{"compound": "monoclinic Ho3SbO3", "space_group": "#12", "method": "DFT-r2SCAN", "volume per atom [Å³ per atom]": 18, "experiment": "volume = 18.28 Å³/atom (293 K, diffraction)"}
{"compound": "monoclinic FeSn2(BO3)2", "space_group": "#12", "method": "r2SCAN+U+rVV10", "volume per atom [Å³ per atom]": 13}
{"compound": "tetragonal SnGe3", "space_group": "#115", "method": "DFT-r2SCAN", "volume per atom [Å³ per atom]": 26}
{"compound": "fergusonite lutetium niobate", "method": "DFT-r2SCAN", "volume per atom [Å³ per atom]": 12}
{"compound": "orthorhombic C6ON2S4F", "space_group": "#36", "method": "r2SCAN+rVV10", "volume per atom [Å³ per atom]": 14, "experiment": "volume = 14.19 Å³/atom (293 K, diffraction)"}
{"compound": "cubic GeAs4S8", "space_group": "#216", "method": "DFT-r2SCAN", "volume per atom [Å³ per atom]": 23}
{"compound": "orthorhombic Rb2PtAs2", "space_group": "#63", "method": "r2SCAN+rVV10", "volume per atom [Å³ per atom]": 30}
{"compound": "perovskite calcium iridate", "method": "DFT-r2SCAN", "volume per atom [Å³ per atom]": 11, "experiment": "CaIrO3 (Cmcm): volume = 11.34 Å³/atom (298 K, diffraction)"}
{"compound": "Ag5PS4Cl2", "space_group": "Amm2", "method": "DFT-r2SCAN", "volume per atom [Å³ per atom]": 22, "experiment": "volume = 21.53 Å³/atom (diffraction)"}
{"compound": "orthorhombic Ba2PtH6", "space_group": "#64", "method": "DFT-r2SCAN", "volume per atom [Å³ per atom]": 14}
{"compound": "orthorhombic NbNiB2", "space_group": "#62", "method": "DFT-r2SCAN", "volume per atom [Å³ per atom]": 10}
{"compound": "rhombohedral Ba3Yb4O9", "space_group": "#146", "method": "DFT-r2SCAN", "volume per atom [Å³ per atom]": 16, "experiment": "volume = 16.37 Å³/atom (diffraction)"}
{"compound": "tetragonal YBi2O4I", "space_group": "#123", "method": "DFT-r2SCAN", "volume per atom [Å³ per atom]": 18, "experiment": "volume = 18.14 Å³/atom (diffraction)"}
{"compound": "TcH3C2O2Cl2", "space_group": "P-1", "method": "r2SCAN+rVV10", "volume per atom [Å³ per atom]": 13, "experiment": "volume = 13.77 Å³/atom (100 K, diffraction)"}
{"compound": "orthorhombic Ba2SnS3F2", "space_group": "#62", "method": "DFT-r2SCAN", "volume per atom [Å³ per atom]": 24, "experiment": "volume = 23.65 Å³/atom (diffraction)"}
{"compound": "hexagonal Cs2Ni3S4", "space_group": "#194", "method": "r2SCAN+rVV10", "volume per atom [Å³ per atom]": 24}